DFT results

According to DFT (r2SCAN), PdCr2Te6 (P-31m, trigonal) has a theoretical bandgap energy of 0.00 eV.
At the HSE12s level, BiInTa6 (Pm-3, cubic) shows a theoretical bandgap energy of 0.00 eV.
According to BEEF-vdW, CrV2S4 (P-1) has a theoretical bandgap energy of 0.00 eV.
According to HSEsol, YbLiSe2 (R-3m, rhombohedral) (constrained to the LiYbS2 lattice) (remark: 4f levels left out) has a theoretical bandgap energy of 1.58 eV.
According to mTASK, Sn4AlAg3La2 (P-4m2, tetragonal) has a theoretical bandgap energy of 0.00 eV.
At the r2SCAN+D3(BJ)-ATM level, Ta2SnO6 (C2/c) (-1% uniaxial strain along [010]) shows a theoretical bandgap energy of 2.41 eV.
At the r2SCAN+rVV10 level, MoRu2CrN4 (P3m1, trigonal) shows a theoretical bandgap energy of 0.00 eV.
At the TASK level, Pt5PdS12 (C2/m) shows a theoretical bandgap energy of 1.08 eV.
At the GAM level, ThSi2-type YSi2 (I4_1/amd, tetragonal) shows a theoretical bandgap energy of 0.00 eV. In experiments on YSi2 (phase not stated), the band gap is 0 eV (metallic, no gap).
At the r2SCAN+D3(BJ)-ATM+SOC level, C12H6Se6 (C2/c, monoclinic) shows a theoretical bandgap energy of 1.11 eV.
According to hybrid DFT (HSE06), Pb4Sn3Se2Te5 (R3m) (-2.25% biaxial strain in the (0001) plane) has a theoretical bandgap energy of 0.32 eV.
According to AM05, wolframite-type TaGaO4 has a theoretical bandgap energy of 3.42 eV. In the lab, it shows a band gap of 4.61 eV (powder, diffuse reflectance).
According to hybrid DFT (HSE06), CuNiSbS3 (P212121) (+1% biaxial strain in the (001) plane) has a theoretical bandgap energy of 1.45 eV.
According to r2SCAN+rVV10, Ce2ZrO6 (P-3m1) has a theoretical bandgap energy of 2.06 eV.
At the optB86b-vdW level, CdCu2GeTe4 (Fmm2, orthorhombic) shows a theoretical bandgap energy of 0.00 eV.
According to r2SCAN+rVV10, PtLa (P6_3/mmc, hexagonal) has a theoretical bandgap energy of 0.00 eV. As measured, PtLa (Cmcm) has a band gap of 0 eV (a metal, no gap).
At the GW (G0W0@r2SCAN) level, orthorhombic-I ZrO2 (Pbca, orthorhombic) (applied [010]–[001] shear of +4.5%) shows a theoretical bandgap energy of 5.29 eV. When unstrained ZrO2 (phase not stated) is measured, the band gap is 5.8 eV.
According to hybrid DFT (HSE06), InCaBr6 (Fm-3m, cubic) has a theoretical bandgap energy of 0.00 eV.
According to evGW0@r2SCAN, SnCoF6 (R-3, rhombohedral) has a theoretical bandgap energy of 5.16 eV.
According to hybrid DFT (HSE06), KRb5Au2Br4 (C2/m) has a theoretical bandgap energy of 3.78 eV.
According to HSE12s, CSe2 (Pbcn, orthorhombic) has a theoretical bandgap energy of 3.03 eV.
According to M08-HX, PbCO3 (Pmmn) has a theoretical bandgap energy of 7.56 eV. When PbCO3 (Pnma) is measured, the band gap is 4.4 eV.
At the DFT (r2SCAN) level, NbZr2HfSe8 (I4/mmm, tetragonal) shows a theoretical bandgap energy of 0.00 eV.
At the WC level, ordered Si0.5Ge0.25Sn0.25 (P2/m, monoclinic) (+1.5% (010) biaxial strain) shows a theoretical bandgap energy of 0.00 eV.
According to HSEsol+SOC, C6H5I2N (P2_12_12_1, orthorhombic) (+2% (010) biaxial strain) has a theoretical bandgap energy of 3.72 eV.
At the hybrid DFT (HSE06) level, Al4CuPt2 (I4/mmm, tetragonal) (constrained to the Co2CuAl4 lattice) shows a theoretical bandgap energy of 0.00 eV.
According to hybrid DFT (HSE06), Nb2VCr2N5 (P1, triclinic) (remark: doubtful) has a theoretical bandgap energy of 0.00 eV.
According to DFT (LDA), GaAsAl4N2P4 (Cm, monoclinic) (constrained to the InGaAl4N2P4 lattice) has a theoretical bandgap energy of 0.44 eV.
At the hybrid DFT (HSE06) level, AlY3Te6 (R-3, rhombohedral) shows a theoretical bandgap energy of 1.06 eV.
According to DFT (r2SCAN), CuPtO2 (R-3m, rhombohedral) has a theoretical bandgap energy of 0.00 eV.
At the DFT-PBEsol level, TiZr6Bi (R-3) shows a theoretical bandgap energy of 0.00 eV.
At the vdW-DF3-opt2 level, InCuPdHf (F-43m, cubic) shows a theoretical bandgap energy of 0.00 eV.